{"compound": "In₅Cd", "space_group": "P4/mmm, No. 123", "method": "DFT-r2SCAN", "softest optical mode frequency at q = 0 (negative if unstable) [cm-1]": 21.17}
{"compound": "TlGeSbBr₆", "space_group": "P312, No. 149", "method": "OFR2", "effective mass of electrons [m0]": 0.52}
{"compound": "TiNbSi", "space_group": "I4/mmm, No. 139", "system": "at the lattice parameters of ZrTiSi", "method": "DFT-PBEsol", "theoretical band gap E_g [eV]": 0.00}
{"compound": "hexagonal GeO₂", "expt.": "volume = 13.54 Å³/atom (298 K, diffraction)", "method": "MACE-MPA-0+D3(BJ) (machine-learned potential)", "volume [Å^3/atom]": 13.8}
{"compound": "TiZrN₂O", "space_group": "C2/m, No. 12", "method": "DFT-r2SCAN", "directional harmonic mean hole mass ⟨1/m_h*⟩⁻¹ [m0]": 0.355, "largest normal-mode wavenumber at the simulation cell's Brillouin-zone center [cm-1]": 675.3}
{"compound": "YCsTe₂", "space_group": "P3̄m1, No. 164", "method": "DFT-r2SCAN", "softest optical mode frequency at q = 0 (negative if unstable) [cm-1]": 45.63, "average lattice thermal conductivity at room temperature [W/mK]": 1.884, "phonon thermal conductivity κ_ph in the plane normal to c at room temperature [W/mK]": 2.174, "lattice thermal conductivity κ_L along c at room temperature [W/mK]": 1.304, "directionally averaged lattice thermal conductivity at room temperature without isotope scattering [W/mK]": 1.891}
{"compound": "In₂CaAs₂", "space_group": "R3̄m, No. 166", "method": "DFT (LDA)", "volume [Å^3/atom]": 25.4}
{"compound": "BiCd₂SbO₆", "space_group": "R3̄, No. 148", "method": "DFT (LDA)", "E_f [eV/atom]": -1.28}
{"compound": "GaIrCa₂N", "space_group": "P4/mmm, No. 123", "method": "vdW-DF-cx", "volume [Å^3/atom]": 18.7}
{"compound": "Sc₂O", "space_group": "P6₃mc, No. 186", "system": "at the lattice parameters of Sc₂N", "method": "DFT-r2SCAN", "c-axis resistivity–mean free path product [10⁻¹⁶ Ω m²]": 15.83}
{"compound": "OsGe", "space_group": "P2₁3, No. 198", "method": "SCAN", "theoretical band gap E_g [eV]": 0.54}
{"compound": "Mo₂Nb", "space_group": "Fmmm, No. 69", "method": "DFT (LDA)", "softest optical mode frequency at q = 0 (negative if unstable) [cm-1]": 149.7}